When a rhodium substitutional on tantalum (Rh(Ta)) in wolframite-type gallium orthotantalate (on 1 of 4 sublattice sites) is calculated with HISS (remark: doubtful), the calculated widest gap near the Fermi level is 2.204 eV. In experiments on undoped GaTaO4 (P2/c), the band gap is 4.61 eV (powder, diffuse reflectance).
We ran r2SCAN on a gallium substitutional on indium (Ga(In)) in Al₂InC (space group P6₃/mmc) (on 1 of 8 sublattice sites) and found that its lattice constant a is 3.121 Å, its lattice constant c is 13.85 Å, its mean distance from the doped site to its 12 nearest neighbours is 3.059 Å and its change in volume per atom is -1.173 %.